First-principles data

At the r2SCAN+U, at 300 K with vibrations level, rutile NiF2 (P42/mnm) shows a vibrationally corrected r²SCAN+U equilibrium volume at room temperature of 11.29 Å3/atom. When it is measured, the volume is 11.11 Å³/atom (diffraction).